MACE-MPA-0 (machine-learned potential) predicts that φ-AgIn2 [I4/mcm] has a volume of 23.3 Å³/atom. Experiment gives AgIn2 (I4/mcm) a volume of 22.17 Å³/atom (diffraction).

PW91 predicts that NiCo3GeSi3 [R3] (keeping the Co3PtGeSi3 lattice) has a near-Fermi-level density of states (DOS, window half-width ≈ 0.2 eV) of 0.443 states/eV per atom.

rev-vdW-DF2 gives MoTaTe4 [P-6m2] a volume of 26.1 Å³/atom.

optB88-vdW gives BiScSe2Te [R3m] (remark: without LO-TO splitting) a highest phonon wavenumber at q = 0 (without LO–TO splitting) of 238 cm-1.

DFT-PBE gives HgSiO3 [C2/m] a volume of 12.2 Å³/atom.

DFT-PBE predicts that a sheet of SbVC2 (+2.4% biaxial strain in its plane) has an E(ε) − E(0) of 17.28 meV atom⁻¹ and a mean in-plane 2D stress (positive = tensile) of 4.855 N/m.

MACE-MPA-0+D3(BJ) (machine-learned potential) predicts that CdZnSnO4 [Pmma] has a bulk modulus K of 137 GPa.

PET-OMAD-S (machine-learned potential) predicts that ordered CdAl1.5Ga0.5S4 [C2] (biaxial ε∥ = +3%, (010) plane) has a volume of 22.6 Å³/atom.

DFT-PBEsol predicts that ordered HgTe0.5S0.5 [Ima2] has a calculated band gap of 0.00 eV.

DFT-r2SCAN gives ordered NiSi0.25Ge0.75 [Pmn21] a near-Fermi-level density of states (DOS, window half-width ≈ 0.4 eV) of 0.288 states/eV per atom.

DFT-PBEsol gives Au8Ca3 [Im-3m] (under 3 GPa) a near-Fermi-level density of states (DOS, window half-width ≈ 0.4 eV) of 0.411 states/eV per atom.

r²SCAN+D3(BJ) predicts that NaYZr2O6 [Amm2] (at 3 GPa) has a volume of 13.6 Å³/atom.

PW91 predicts that chromium vanadate-III (-0.5% axial strain in the [001] direction) has a total magnetic moment per atom of 0.50 μ_B/atom.

PET-MAD-S 1.6 (machine-learned potential) predicts that In3GaSe4 [I422] (+1.2% biaxial strain in the (110) plane) has an E(ε) − E(0) of 1.457 meV atom⁻¹ and a ⟨σ∥⟩ (tension positive) of 0.693 GPa.

DFT-r2SCAN gives α-zirconium a volume of 23.5 Å³/atom. In the lab, it shows a volume of 23.28 Å³/atom (diffraction).

DFT-r2SCAN gives ZnTe2O5 [Pbcn] a directionally averaged hole effective mass (harmonic mean) of 0.648 mₑ, a Voigt–Reuss–Hill shear modulus of 32.06 GPa, an aggregate Young's modulus Y (VRH) of 83.57 GPa, a Poisson's ratio (Voigt–Reuss–Hill average) of 0.303 and an aggregate compressional wave velocity VP of 4.473 km/s.

PET-MAD-S 1.6 (machine-learned potential) predicts that cubic strontium titanate has a volume of 11.9 Å³/atom. Experiment gives SrTiO3 (Pm-3m) a volume of 11.91 Å³/atom (diffraction).

BLYP gives Zn3Mn [Pm-3m] (remark: not the ground state; without LO-TO splitting) a highest phonon wavenumber at q = 0 (without LO–TO splitting) of 267 cm-1.

DFT (LDA) gives sodium ferrite (NaFeO2) [R-3m] (AFM, alternating (10-11) planes) a largest local spin magnetic moment μ_spin of 0.943 μ_B and a total energy with respect to the ferromagnetically initialised solution of 44.97 meV per Fe atom. Experimentally, NaFeO2 (β, Pna21) has an ordered moment of 4.2 μB (for Fe, 290 K).

DFT-HSE06 gives ordered AlSe0.5S0.5 [P3m1] ((0001) in-plane biaxial strain of +1.6%, no out-of-plane cell relaxation) a calculated band gap of 1.96 eV.

DFT-r2SCAN predicts that ordered Cd0.5Hg0.5S0.5Se0.5 [P3m1] (remark: without LO-TO splitting) has a highest phonon wavenumber at q = 0 (without LO–TO splitting) of 255 cm-1.

LDA+SOC predicts that Pt4SiGe3 [Pm] (+1% biaxial strain in the (100) plane) has a near-Fermi-level density of states (DOS, window half-width ≈ 0.2 eV) of 0.281 states/eV per atom.

PET-MAD-S 1.6 (machine-learned potential) predicts that HgZn4S3Se2 [Cm] (+2% biaxial strain in the (0001) plane) has an E(ε) − E(0) of 6.318 meV atom⁻¹ and a ⟨σ∥⟩ (tension positive) of 2.226 GPa.

DFT-PBEsol gives SnSi2 [I-4m2] (-1.5% biaxial strain in the (001) plane) a volume of 24.0 Å³/atom.